crystal	symmetry	case	experiment	method	remark	result
Na2PtO2	Immm	+1.2% biaxial strain in the (001) plane	-	HSE06@PBE	-	computed smallest direct gap 3.335 eV
intermetallic Fe3Co2Ni2	No. 8	-	-	MACE-MPA-0 (machine-learned potential)	without LO-TO splitting	highest zone-center phonon frequency 269 cm⁻¹
Pb2ZnSSe2	Cm	-	-	MACE-MPA-0 (machine-learned potential)	-	bulk modulus 12 GPa
TiSi3C4	Pmm2	-	-	rev-vdW-DF2	-	density of states within about 0.2 eV of the Fermi level 0.173 states/eV per atom
TiNb2N3 (titanium niobium nitride)	No. 123	+3.38% [110]/[001] shear strain	-	WC	-	density of states within about 0.4 eV of the Fermi level 0.465 states/eV per atom
intermetallic HfCuAl	No. 216	-	-	PBEsol	without LO-TO splitting	highest zone-center phonon frequency 297 cm⁻¹
tin monotelluride (SnTe)	No. 194	wurtzite starting geometry	SnTe (Fm-3m): volume 31.11 Å³/atom (diffraction)	LDA	-	volume 37.6 Å³ per atom
Ti4S2Se3Te3	No. 156	-	-	vdW-DF-cx	-	volume 22.4 Å³ per atom
wurtzite aluminium antimonide	No. 186	+1% (11-20) biaxial strain	-	WC	-	energy relative to the unstrained cell 2.010 meV/atom; mean in-plane stress, positive in tension 1.072 GPa
In4SeS3	No. 187	-	-	r2SCAN+D3(BJ)	-	hole mass (harmonic mean over directions) 0.322 m_e; energy relative to the P3m1 order 0.023 meV/atom
lithium hexafluoroferrate(III) (Li3FeF6)	No. 148	-	-	PET-OMat-S (machine-learned potential)	-	volume 10.9 Å³ per atom
VMnB4	Pmmm	-	-	PBE	-	formation energy -0.50 eV per atom